LaNbO4 (space group I41/a), +0.8% biaxial strain in the (001) plane
functional: WC
computed E$_{gap}$: 3.93 eV
expt.: LaNbO4 (C2/c): optical gap 4.35 eV (from a fit that allows for excitons, at an unstated temperature, by diffuse reflectance, on a powder)

Cs$_{2}$K$_{3}$LiF$_{6}$ (space group No. 5)
functional: MS0
remark: doubtful: it includes the strain energy of another functional's geometry
E$_{form}$: -2.70 eV/atom

RbAgSi$_{2}$ (space group No. 123)
functional: DFT-r2SCAN
remark: doubtful
orientationally averaged electronic relative permittivity ε$_{r}$,∞: 4.619
mean long-wavelength refractive index: 2.149

SrNiSi (space group No. 129), biaxial ε$_{∥}$ = +1%, (001) plane
functional: DFT-HSE06
density of states within about 0.2 eV of the Fermi energy: 0.543 states/eV per atom
E(ε) − E(0): 1.667 meV/atom
mean biaxial stress (tension positive): 0.622 GPa

TaHfInC (space group P-3m1)
functional: DFT-PBEsol
bulk modulus B: 164 GPa

scandium oxysulfide (space group No. 15)
functional: DFT-PBEsol
bulk modulus B: 142 GPa

monoclinic scandium oxide
functional: DFT-HSE06
computed E$_{gap}$: 5.23 eV
expt.: Sc2O3 (Ia-3): band gap 6.0 eV (approximate)

ZrPtNiZn (space group No. 119)
functional: DFT-r2SCAN
remark: without LO-TO splitting
highest-frequency Γ mode without LO–TO splitting: 205 cm⁻¹